First-principles data

With GGA-PBEsol, we obtain for the (100) tetragonal Cr2As surface in P4/nmm, #129 (thickness t = 7.0 Å) a magnetic moment of 0.8 μB/atom.

With rVV10, we obtain for As substituting for S in 2H-NbS2 in P63/mmc (1 in 16) (remark: doubtful: the cells may differ in a second way, such as a distortion that only some of them made, so their differences needn't come from the stated change) a density of states within about 0.4 eV of the Fermi level of 0.663 states/eV per atom.

Experimentally, Pt (Fm-3m) has a work function of 5.4 eV ((110) face). With HSE, we obtain for the (110) surface of Pt in I4/mmm (16.6 Å film) a work function of 5.7 eV.

Calculations on a Ca substitutional on Sr in rhombohedral SrRuIr2Ga4 in R-3m, #166 (on 1 of 4 sublattice sites) with BEEF-vdW (remark: doubtful: it includes the strain energy of another functional's geometry) yield a substitution energy of 0.0 eV.

With GGA-PBEsol, we obtain for the (100) orthorhombic BaPd5Ga2 surface in Immm, #71 (thickness t = 9.9 Å) a surface energy of 1.2 J/m2.

Calculations on trigonal MgZn2Se2Te in P3m1, #156 with HSE yield a computed widest gap near the Fermi level of 1.359 eV and a computed gap between filled and empty levels of 1.359 eV.

Calculations on the (001) monoclinic PdAgO2 surface in P2/m, #10 (thickness t = 8.4 Å) with MACE-MPA-0+D3(BJ) (machine-learned potential) yield a surface energy of 1.0 J/m2.

Calculations on a neutral Zn vacancy (site 2 of 5) in CdZn5SSe5 in Cm (36-atom cell) with DD-r2SCANH (remark: doubtful: the k-mesh, or the interpolation on it, may be too coarse) yield a net spin moment of the cell of 2 μB and a largest spin moment on one atom of 0.237 μB.

Calculations on monoclinic Co2Pd4NiPt in Pm, #6 with PET-OMat-S (machine-learned potential) yield a volume of 14 Å³/atom.

Calculations on neutral Se on the S site in orthorhombic ordered GaSe0.75S0.25 in Pmn21, #31 (32-atom cell, μ_i = μ_i(pure element)) with rVV10 yield a formation energy of 0.4 eV.

Experiment gives bulk BaMgBiF (LaOAgS-type (1111) tetragonal, P4/nmm) a band gap of 0.9 eV (powder, diffuse reflectance). With HISS+SOC, we obtain for the (100) tetragonal BaMgBiF surface in P4/nmm, #129 (thickness t = 7.0 Å) a computed smallest direct gap of 0.856 eV.

With HSE, we obtain for a neutral S vacancy defect in monoclinic K2Ag2ZrS4 in C2, #5 (36-atom cell, μ_i = μ_i(pure element)) (remark: doubtful: it includes the strain energy of another functional's geometry) a formation energy of 2.8 eV.

Calculations on Ta3Cr in P4/mmm with HSE12s yield a density of states within about 0.4 eV of the Fermi level of 0.953 states/eV per atom.

Calculations on tetragonal RuRh2NiAl4 in P4mm, #99 with r²SCAN yield a density of states within about 0.4 eV of the Fermi level of 0.283 states/eV per atom.

With MS1, we obtain for tetragonal ScV2 in I4/mmm, #139 a density of states within about 0.2 eV of the Fermi level of 0.893 states/eV per atom and a mean Fermi velocity of 2.996 10⁵ m/s.

With r²SCAN, we obtain for a slab model of the (11-20) surface of La2PdCuO6 (~8 Å thick, outermost O replaced by S) (remark: doubtful: a missing or small moment may come from starting with too little spin, or none) a density of states within about 0.2 eV of the Fermi level of 0.235 states/eV per atom.

Calculations on the (100) surface of NbMoO4 in I-4m2 (4.0 Å film) with r²SCAN yield a mean distance to the nearest neighbour of 1.879 Å, a distance between the film's outermost nuclei of 2.932 Å and a shortest distance between two atoms of 1.794 Å.

With r²SCAN, we obtain for a N substitutional on C (next to 3 Hf and 3 Ti) in trigonal HfTi3C2Se2 in P3m1, #156 (on 1 of 8 sublattice sites) a lattice constant a of 3.314 Å, a lattice constant c of 11.80 Å, a mean distance from the doped site to its 6 nearest neighbours of 2.230 Å and a change in volume per atom of -0.303 %.

With EV93, we obtain for the (001) orthorhombic Pd6Au3In2Sb surface in Immm, #71 (thickness t = 6.4 Å) a work function of 3.9 eV.

Calculations on the (111) cubic PdZn3 surface in Pm-3m, #221 (thickness t = 4.4 Å) with r²SCAN yield a mean distance to the nearest neighbour of 2.627 Å, a distance between the film's outermost nuclei of 2.544 Å and a shortest distance between two atoms of 2.627 Å.

With GGA-PBEsol, we obtain for Cd substituting for Co (14-fold site) in Co4N in Pm-3m (12.5% Cd) a density of states within about 0.4 eV of the Fermi level of 1.125 states/eV per atom, a spin polarisation near the Fermi level of -48.17 %, a net spin moment of the cell of 6.489 μB and a largest spin moment on one atom of 1.748 μB.

With DFT-LDA, we obtain for the (001) surface of FeB4 in Pnnm (9.0 Å film) (remark: doubtful: it includes the strain energy of another functional's geometry) a surface energy of 2.9 J/m2.

Calculations on the (100) orthorhombic Rh2InP surface in Pmmn, #59 (thickness t = 3.5 Å) with DFT-LDA (remark: doubtful: it includes the strain energy of another functional's geometry) yield a surface energy of 1.5 J/m2.

Calculations on a S substitutional on O (site 2 of 8) in monoclinic HfTi2VO8 in Cm, #8 (on 1 of 32 sublattice sites) with GGA-PBEsol yield a net spin moment of the cell of 4 μB and a largest spin moment on one atom of 0.753 μB.